Calculated properties

Compound; Space group; Case; Functional; Remark; Result; lab value
MoNbZr; I4mm; -; PBEsol; -; "C44 -3.91 GPa; directionally averaged bare plasma frequency 5.348 eV; in-plane Drude plasma frequency 5.816 eV; Drude plasma energy ħω_p along the c axis 4.260 eV; product of resistivity and electron mean free path, averaged over directions 7.605 10⁻¹⁶ Ω m²; basal-plane ρλ 6.514 10⁻¹⁶ Ω m²"; -
HfN4NbW2; P3m1; -; HSE06; -; computed VBM–CBM gap 0.00 eV; -
SrMg4; Fmmm; -; PET-MAD-S 1.6 (machine-learned potential); -; volume per atom 29.8 A^3/atom; SrMg4 (P63/mmc): volume = 30.15 Å³/atom (diffraction)
GaInLi2Te4; I-4; -; HSE06; -; computed minimum direct band gap 2.430 eV; -
Au2GaHf2In; P-4m2; -; HSE12; -; "maximum zone-centre phonon frequency ω_max of the modelled cell 194.0 cm^-1; ΔH_mix relative to HfAuIn (F-43m) and HfAuGa (F-43m) 12.15 meV/atom"; -
BeCu2GeS4; I-42m; -; HSE12; -; computed minimum direct band gap 2.245 eV; -
Ba4N2HI; R-3m; +2.25% uniaxial strain along [0001]; r2SCAN; without LO-TO splitting; highest phonon wavenumber at q = 0 (without LO–TO splitting) 689 cm^-1; -
Ag2BaS2Se2Sn; C2; -; PET-OMat-S+D3(BJ) (machine-learned potential); -; wavenumber of the lowest-lying optical phonon at the Brillouin zone centre (negative if imaginary) 40.78 cm^-1; -